Computed values

Hf₅ZrN₅ (C2/m, no. 12), He at an interstitial site; DFT-r2SCAN; single-atom helium binding energy in the host: -3.47 eV; effective volume of one added helium atom: 4.0 Å³; net cell magnetic moment change ΔM for one added He atom: 0.00 μB
Mg₂ZrIr₃ (Cmmm, no. 65); DFT-r2SCAN; magnetization M: 0.00 μ_B/atom
Mg₁₅SnB₁₄₄N₁₆ (R3m, no. 160); DFT-HSE06; calculated bandgap energy: 1.68 eV
Y₂NiAlGe₅ (Amm2, no. 38); DFT-r2SCAN; enthalpy of formation: -0.56 eV/atom
(001)-oriented Tm₃ZnN surface (Pnma, no. 62); DFT-r2SCAN; vacuum work function: 2.61 eV
Ge₃AsTe₆ (P2₁/m, no. 11), scheme: MBD-FI, parts: layers; HSE06+MBD-FI (on r2SCAN+rVV10's structures); HSE06 exfoliation energy per unit area with many-body dispersion (MBD-FI): 27.2 meV Å⁻²
TaSe3 (P21/m); r2SCAN+rVV10; cell volume per atom: 21.9 Å³/atom
Ac₅C₂Br₉ (P-1, no. 2); DFT-r2SCAN (remark: with most of the surface rearranged); elongation of the crystal's equilibrium form: 1.15; degree of flatness of the equilibrium particle shape: 1.17; Wulff area fraction of the main facet family: 25 %; area-averaged γ of the equilibrium crystal shape (ECS): 0.297 J m-2; energy of formation of a 5 nm nanocrystal: -1.842 eV/atom
(24-1)-oriented Sr₃Si₂As₄ surface (C2/c, no. 15); r2SCAN+rVV10; surface energy: 0.67 J m-2
Y₁₂Si₅S₂₈ (P1, no. 1); DFT-HSE06; calculated band gap with SOC: 2.67 eV [lab value: Y6Si2.5S14 (alloy, hexagonal, P63): band gap = 2.4 eV]
Ti₅VC₄ (C2/m, no. 12); DFT-r2SCAN; cell volume per atom: 11.7 Å³/atom
bismuth magnesium titanate (R3, no. 146); DFT-r2SCAN; D_calc: 7.72 g/cc; E_compound − E_competing phases: 14 meV/atom; energy of cohesion: 5.05 eV/atom
thallium calcium bromide (Pnma, no. 62); a hybrid's calculation of manganese's light (HSE06 ΔSCF on r2SCAN+U's structure, scaled to measurement); photon energy of Mn(II) emission: 2.167 eV
Ca₂MgO₃ (P-3m1, no. 164), Be at an interstitial site; a hydrogen-like model (on r2SCAN's band mass) (remark: a hydrogen-like estimate); E_C − E_D: 0.05 eV; energy separation between the deepest defect level and the nearest band edge: 0.20 eV
PbSe₃ (P2₁/m, no. 11); r2SCAN+rVV10; D_calc: 6.41 g/cc; E_compound − E_competing phases: 101 meV/atom; energy of cohesion: 3.04 eV/atom
kesterite-type CZGSe; DFT-r2SCAN; r2SCAN high-frequency relative permittivity: 10.33
MnFe₂Ga₃ (P4/mmm, no. 123); DFT-r2SCAN; D_calc: 7.85 g/cc; E_compound − E_competing phases: 31 meV/atom; energy of cohesion: 3.64 eV/atom; total density of states (TDOS) at E_F: 0.41 per eV per atom
Hf₄Sn₂CN (P-3m1, no. 164); DFT-PBEsol; magnetization M: 0.00 μ_B/atom
Zn4SeS3 (P-43m); DFT-r2SCAN; enthalpy of formation: -0.94 eV/atom
Co₈PdGe₈Te₇ (P1, no. 1); DFT-r2SCAN; magnetization M: 0.00 μ_B/atom
(110)-oriented titanium(III) oxyfluoride surface (P4/mmm, no. 123); DFT-r2SCAN; vacuum work function: 2.86 eV
As2Te2Se (R-3m), Ni on As's site; r2SCAN+rVV10, against HSE06's band edges (remark: relaxed again to a volume 8% larger than its try's); acceptor level position above E_v: 0.15 eV; energy separation between the deepest defect level and the nearest band edge: 0.15 eV
Cu₂ZnIn₂S₅ (Cm, no. 8); DFT-r2SCAN; r2SCAN high-frequency relative permittivity: 8.03
Ce7Rh3 (P63mc); DFT-r2SCAN; D_calc: 7.95 g/cc; E_compound − E_competing phases: 1 meV/atom; energy of cohesion: 4.90 eV/atom; total density of states (TDOS) at E_F: 1.74 per eV per atom